Within PET-MAD-S 1.6 (machine-learned potential), magnesium mercury zinc selenide (Mg$_3$Hg$_2$ZnSe$_6$) [P3m1] is found to have a shear modulus (Hill average) of 17.20 GPa, a Young's modulus (Hill average) of 46.14 GPa, an elastic constant C11 of 74.53 GPa, an elastic constant C12 of 36.00 GPa, an elastic constant C13 of 32.26 GPa and an elastic constant C33 of 85.61 GPa.

Within DFT-PBEsol, In4PAsSb2 [I-4] is found to have a shear modulus (Hill average) of 24.26 GPa, a Young's modulus (Hill average) of 62.81 GPa, an elastic constant C11 of 72.57 GPa, an elastic constant C12 of 39.96 GPa, an elastic constant C13 of 40.35 GPa and an elastic constant C33 of 71.40 GPa.

Sn3Ge2SiN8 [R3m] was studied in PET-OMat-S (machine-learned potential), where its shear modulus (Hill average) equals 133.5 GPa, its Young's modulus (Hill average) equals 324.2 GPa, its elastic constant C11 equals 380.2 GPa, its elastic constant C12 equals 106.7 GPa, its elastic constant C13 equals 72.27 GPa and its elastic constant C33 equals 439.5 GPa.

Hf$_2$NSn MAX phase [P6$_3$/mmc] was studied in SevenNet-0 (machine-learned potential), where its shear modulus (Hill average) equals 45.37 GPa, its Young's modulus (Hill average) equals 122.9 GPa, its elastic constant C11 equals 208.6 GPa, its elastic constant C12 equals 98.63 GPa, its elastic constant C13 equals 118.6 GPa and its elastic constant C33 equals 178.3 GPa.

ordered Zn$_{0.25}$Cd$_{0.25}$Hg$_{0.5}$S [I-4] was studied in CAM-B3LYP, where its shear modulus (Hill average) equals 24.27 GPa, its Young's modulus (Hill average) equals 64.83 GPa, its highest zone-centre vibration of the computed cell equals 305.6 cm⁻¹, its energy of mixing from CdHgS2 and ZnHgS2 in the I-42d structure equals 3.014 meV/atom, its Poisson's ratio (Hill average) equals 0.336 and its longitudinal speed of sound in a polycrystal equals 4.032 km/s.

As measured, BaO (Fm-3m) has a shear modulus of 35.4 GPa, a Poisson's ratio of 0.297 (isotropic average of measured elastic constants) and a longitudinal speed of sound of 4.489 km/s (rock salt, 280 K, adiabatic, Hill average of single-crystal constants, ultrasonic pulse). Within DFT-PBEsol, rock-salt BaO [Fm-3m] is found to have a shear modulus (Hill average) of 37.65 GPa, a Young's modulus (Hill average) of 97.30 GPa, an energy relative to the P63/mmc structure of -2.99 meV/atom, a Poisson's ratio (Hill average) of 0.292 and a longitudinal speed of sound in a polycrystal of 4.563 km/s.

nickel tin oxide (Ni$_2$SnO$_4$) [Fd-3m] was studied in MACE-MPA-0 (machine-learned potential) (remark: not the ground state), where its shear modulus (Hill average) equals 53.74 GPa, its Young's modulus (Hill average) equals 146.1 GPa, its elastic constant C11 equals 221.2 GPa, its elastic constant C12 equals 148.2 GPa, its elastic constant C44 equals 69.69 GPa and its highest zone-centre vibration of the computed cell equals 619.5 cm⁻¹.

Ag$_2$CdGeS$_2$Se$_2$ [Fmm2] was studied in DFT-PBEsol, where its shear modulus (Hill average) equals 16.11 GPa, its Young's modulus (Hill average) equals 44.41 GPa, its Poisson's ratio (Hill average) equals 0.378, its longitudinal speed of sound in a polycrystal equals 3.900 km/s, its transverse speed of sound in a polycrystal equals 1.726 km/s and its elastic Debye temperature equals 201.3 K.